Computed values

We ran DFT (LDA) on LiAlNCl (space group R3m) and found that its cell volume per atom is 11.7 Å3/atom.

When Li7Ge2 (space group Cmmm) (on the lattice of Li7Sn2) is calculated with PET-OMAD-S (machine-learned potential), the Hill-averaged shear modulus G_H is 14.50 GPa, the VRH-averaged elastic modulus E is 33.56 GPa, the Poisson's ratio (Voigt–Reuss–Hill average) is 0.157, the polycrystalline longitudinal elastic wave velocity v_l is 4.141 km s⁻¹, the transverse wave speed c_T in a polycrystalline solid is 2.641 km s⁻¹ and the Debye temperature from elastic constants is 334.8 K.

We ran SevenNet-l3i5 (machine-learned potential) on HfZr3O8 (space group #25) (ε_biax = +1.5% in the (010) plane, all other strains zero) and found that its total energy per atom referenced to zero strain is 5.177 meV per atom and its average of the two in-plane principal stresses (tension taken as positive) is 4.532 GPa.

We ran DFT-r2SCAN on CoPd3 (space group #194) (lattice fixed to that of CoNi3) and found that its total magnetic moment per atom is 0.77 μB per atom. In the lab, unstrained CoPd3 (phase not stated) shows a saturation moment per atom of 0.84 μB.

When Sn2Ge2SeTe3 (space group #6) (under uniaxial strain of -1.5% in the [100] direction) is calculated with rev-vdW-DF2, the total energy per atom referenced to zero strain is 0.453 meV per atom and the uniaxial stress (+ tensile, − compressive) is -0.306 GPa.

We ran DFT-HSE06 on a sheet of TiHf2S6 and found that its calculated minimum direct energy gap is 1.382 eV.

We ran DFT-PBE on Ga2Te3 (space group Cc) and found that its volumetric mass density is 5.295 g/cm³, its mean nearest-neighbor separation is 2.636 Å, its lattice parameter along the a axis is 7.344 Å, its cell length b is 12.88 Å, its cell length c is 7.317 Å and its lattice angle β of the conventional cell is 108.8 degrees. Measurements on Ga2Te3 (sphalerite, F-43m) find a density of 5.75 g/cm³.

We ran DFT-r2SCAN on AlCu (space group #2) (under uniaxial strain of +1% in the [001] direction) and found that its cell volume per atom is 13.7 Å3/atom. In experiments on unstrained AlCu (C2/m), the volume is 14.03 Å³/atom (diffraction).

When Ti3WSi8 (space group Amm2) (+1% uniaxial strain along [100]) is calculated with DFT-PBE, the lattice parameter along the a axis is 7.229 Å, the cell length b is 3.514 Å, the cell length c is 13.56 Å, the volumetric mass density is 5.324 g/cm³, the mean nearest-neighbor separation is 2.507 Å and the minimum first-shell coordination distance d_min of Ti is 2.570 Å.

When La5YO9 (space group #156) is calculated with MACE-MPA-0 (machine-learned potential), the lowest q = 0 optical phonon frequency ν_opt (minus sign if imaginary) is 47.19 cm-1.

We ran DFT-PBE on MnFeCoNi (space group #10) (-0.75% (001) biaxial strain) and found that its total magnetic moment per atom is 1.22 μB per atom. In experiments on unstrained MnFeCoNi (fcc, Fm-3m), the saturation moment per atom is 0.19 μB (as-cast, not at 0 K).

We ran DFT-PBE on beta-Co and found that its density of states N(E) averaged over approximately E_F ± 0.2 eV is 1.134 states/eV per atom, its average Fermi velocity is 3.807 10⁵ m/s, its spin polarisation in the vicinity of the Fermi level is -73.55 % and its maximum spin magnetic moment on a single atom is 1.682 μ_B. In the lab, Co (cubic close-packed (fcc), nanocrystalline, Fm-3m) shows an ordered moment of 1.8 μB (film, 21.6 nm, for Co, 300 K, SQUID magnetometry).

We ran r2SCANh+D4 on Al3P2As (space group #44) and found that its calculated band-gap energy is 2.28 eV.

When Mg2PCl (space group #160) (ε_biax = +2.4% in the (0001) plane, all other strains zero) is calculated with DFT-PBE, the lowest q = 0 optical phonon frequency ν_opt (minus sign if imaginary) is 73.39 cm-1.

When Mo4NiP (space group #124) is calculated with DFT-PBE, the total magnetic moment per atom is 0.00 μB per atom.

We ran DFT-PBEsol on MnFe2 (space group #12) (ε_biax = +1.5% in the (001) plane, all other strains zero) and found that its mean nearest-neighbor separation is 2.439 Å, its minimum first-shell coordination distance d_min of Fe is 2.431 Å and its longest center-to-vertex distance in the Fe coordination polyhedron is 2.524 Å.

When cubic Laves phase SrPd2 (space group #227) is calculated with RPBE, the density of states N(E) averaged over approximately E_F ± 0.2 eV is 0.445 states/eV per atom.

When YMn2O4 (space group #15) is calculated with DFT-PBE (remark: not the ground state), the total magnetic moment per atom is 1.29 μB per atom.

When Cs2PdI6 (space group #139) (-0.5% (001) biaxial strain) is calculated with DFT-r2SCAN, the calculated band-gap energy is 0.33 eV.

We ran DFT-PBE on PrFeB4 (space group #55) and found that its ΔH_f is -0.43 eV/atom.

When ZrNbMn (space group #74) is calculated with SevenNet-0 (machine-learned potential) (remark: doubtful: it relaxed to a cell whose proportions differ from the given one's by over 8%), the ΔH_f is 0.04 eV/atom.

We ran DFT-PBEsol on CdZn3S3Se (space group #6) (ε_biax = +1.5% in the (001) plane, all other strains zero) and found that its total energy per atom referenced to zero strain is 4.177 meV per atom and its average of the two in-plane principal stresses (tension taken as positive) is 2.276 GPa.

We ran DFT-PBE on AlInN2 (space group Cmmm) (remark: doubtful: it includes the strain energy of another functional's geometry) and found that its ΔH_f is -0.41 eV/atom.

We ran PBE+D3 on BiSbSe2Br2 (space group #11) and found that its effective mass of electrons is 0.33 m₀.